First-principles data

Within GFN1-xTB (tight binding), ordered Ge0.1Si0.9 (R3m, no. 160) is found to have a calculated minimum direct band gap of 1.153 eV.
CsCl-type caesium iodide (under 1.5 GPa) was studied in DFT-LDA, where its calculated minimum direct band gap equals 4.277 eV. Experimentally, CsI (Pm-3m) at ambient pressure has a band gap of 6.2 eV.
Within MS2, alpha-quartz SiO2 (P3221) is found to have a calculated minimum direct band gap of 6.540 eV. Experiment gives SiO2 (P42/mnm) an optical gap of 8.75 eV (single crystal, 290 K, optical absorption threshold).
Within DFT-LDA, La2Nb2O9 (C2/m, no. 12) (remark: doubtful: the gap is so narrow that the bands may be crossed or inverted) is found to have a calculated minimum direct band gap of 0.016 eV.
Ge5Si7 (P3m1, no. 156) (under uniaxial strain of +1% in the [1-100] direction) was studied in hybrid DFT (HSE06), where its calculated minimum direct band gap equals 0.997 eV.
Within HSE06@PBE, YLuO3 (P3m1) (+0.8% uniaxial strain along [0001]) is found to have a calculated minimum direct band gap of 6.229 eV.
Sc2O3 (R-3) was studied in hybrid DFT (HSE06), where its calculated minimum direct band gap equals 6.008 eV. Experiment gives Sc2O3 (Ia-3) an optical gap of 5.65 eV (polycrystal, Tauc analysis of the UV absorption edge).
ordered Ga0.5Al0.5N (P-6m2, no. 187) was studied in WC, where its calculated minimum direct band gap equals 1.602 eV.
Y2TaNbO8 (C2, no. 5) (under uniaxial strain of +2.4% in the [100] direction) was studied in HSE06@PBE, where its calculated minimum direct band gap equals 5.931 eV.
Within GFN1-xTB (tight binding), W3MoS4Se4 (Pmm2) (-2% biaxial strain in the (010) plane) is found to have a calculated minimum direct band gap of 1.347 eV.
Within DFT (PBEsol), InGaAl2O6 (Cm, no. 8) ((010) biaxial strain, ε = -3%) is found to have a calculated minimum direct band gap of 2.924 eV.
Bi3V3N8 (Pm) was studied in DFT (PBEsol), where its calculated minimum direct band gap equals 0.752 eV.
Within HSEsol, trizinc diarsenide (Zn3As2) (P42/nmc, no. 137) is found to have a calculated minimum direct band gap of 0.543 eV. Experiment gives Zn3As2 (I41/acd) a band gap of 1.0 eV.
Within HSE06@PBE, ordered WS1.75Te0.25 (Cm, no. 8) (under uniaxial strain of +1.6% in the [100] direction) is found to have a calculated minimum direct band gap of 1.992 eV.
zinc germanium diphosphide (ZnGeP2) (Pna21, no. 33) was studied in DFT (PBE), where its calculated minimum direct band gap equals 1.072 eV. In experiments on ZnGeP2 (chalcopyrite, I-42d), the smallest direct gap is 2.37 eV (300 K, A transition, pseudodirect material).
rock-salt strontium monosulfide (under biaxial strain of +3.6% in the (110) plane, other dimensions fixed) was studied in DFT (PBE), where its calculated minimum direct band gap equals 2.961 eV. When unstrained SrS (NaCl structure, Fm-3m) is measured, the smallest direct gap is 4.83 eV (2 K, at X).
A 2D sheet of ordered W0.5Mo0.5Te2 was studied in GLLB-SC, where its calculated minimum direct band gap equals 1.445 eV.
SnSiO4 (P2) was studied in hybrid DFT (HSE06), where its calculated minimum direct band gap equals 4.624 eV.
Ga4TeSe2S (Cm, no. 8) ((001) biaxial strain, ε = +1.2%) was studied in HSE06@PBE, where its calculated minimum direct band gap equals 1.324 eV.
ordered Hf0.5Zr0.5O2 (P2/c, no. 13) was studied in DFT (PBE), where its calculated minimum direct band gap equals 4.253 eV.
A 2D sheet of Tl4O3 (under an in-plane biaxial strain of +2%) was studied in HSE06@PBE, where its calculated minimum direct band gap equals 2.095 eV.
Within DFT (PBE), B2AlN3 (I-4m2, no. 119) is found to have a calculated minimum direct band gap of 3.579 eV.
SnSi3 (Fmm2) (-1.5% biaxial strain in the (010) plane) was studied in DFT (r2SCAN), where its calculated minimum direct band gap equals 0.580 eV.
Within DFT-LDA, cadmium metastannate (CdSnO3) (C2/m, no. 12) ((100) biaxial strain, ε = -1.6%) is found to have a calculated minimum direct band gap of 0.568 eV. In experiments on unstrained CdSnO3 (Pnma), the optical gap is 3.0 eV (at an unstated temperature).